DFT results

Crystal  Symmetry  System  Functional  Remark  Atomic volume [Å³ per atom]  experiment
TiCoAgAl  I4̄m2  -  vdW-DF-cx  -  14.4  -
Ag2InSbSe4  F222  -  r2SCAN  -  23.1  -
L12 TiPd₃  Pm3̄m  -3% equibiaxial strain in (111)  LDA  -  13.5  unstrained TiPd3 (Pm-3m): volume 13.94 Å³/atom (diffraction)
Au₃InBi  P3m1  +3% equibiaxial strain in (0001)  WC  -  23.4  -
InB6As3Sb4  R3m  -  MACE-MPA-0 (machine-learned potential)  -  18.8  -
Ge₂Si₇C  Imm2  -  MACE-MPA-0 (machine-learned potential)  -  18.7  -
SnGe₃Te₄  R3̄m  -  SevenNet-0 (machine-learned potential)  -  28.4  -
barium titanium selenide (BaTiSe₃)  P3m1  -  MS2  -  26.8  -
Ru₂Hf₂C₃  C2/m  uniaxial [001] strain of +2.25%  PBEsol  -  12.4  -
CuCrSnSe₄  Imma  -  MACE-MPA-0 (machine-learned potential)  -  22.4  -
W2Ge3  C2/m  -  r2SCAN  -  17.0  -
YSn₃  P4/mmm  -  MS1  -  25.4  -
Al₃BNP₃  Cm  -  PET-MAD-S 1.6 (machine-learned potential)  -  15.6  -
Ga₃AlSb₄  Amm2  -  PET-OMAD-S (machine-learned potential)  -  28.7  -
Mg₂Ta₂O₇  C2/m  uniaxial [100] strain of -0.5%  r2SCAN  -  13.5  -
Zn₂In₂GaGe  P1  -  PBEsol  -  19.5  -
TaC  P63/mmc  -  PET-OMAD-S (machine-learned potential)  -  12.9  TaC (Fm-3m): volume 11.04 Å³/atom (diffraction)
Co3Pt2PdNi2  Pmmm  -1.2% uniaxial strain along [001]  MACE-MPA-0 (machine-learned potential)  -  12.9  -
SrSiNbVO₈  P3  -  PET-OMat-S (machine-learned potential)  -  14.6  -
SrPdTl  P6̄2m  -  AM05  -  24.9  -
Fe₆GaCd  P4/mmm  -  HSE06  doubtful: it relaxed to a cell whose proportions differ from the given one's by over 8%  13.8  -
C₉H₇N₅  P1̄  -  HSE06+D3  -  10.3  volume 10.68 Å³/atom (293 K, diffraction)
Co₂AgCu  Pmma  -  PBEsol  -  12.3  -
D024 TiPt₃  P6₃/mmc  -2% equibiaxial strain in (0001)  PET-OMAD-S (machine-learned potential)  -  14.4  unstrained TiPt3 (P-3m1): volume 14.61 Å³/atom (diffraction)